According to DFT-PBE, PtCoOSe (R3m) (+2.25% uniaxial strain along [1-100]) has a volume of 14.4 Å³/atom.

Experimentally, PdTe2 (P-3m1) has a volume of 23.90 Å³/atom (113 K, diffraction). According to PW91, PdTe₂ (palladium ditelluride) (Pa3̄) has a volume of 25.3 Å³/atom.

According to DFT (r2SCAN), Cd₂PbGeAs₄ (I4̄) has a volume of 27.6 Å³/atom.

According to MACE-MPA-0 (machine-learned potential), ZnHgSSe (R3m) (-2% uniaxial strain along [11-20]) has a volume of 25.1 Å³/atom.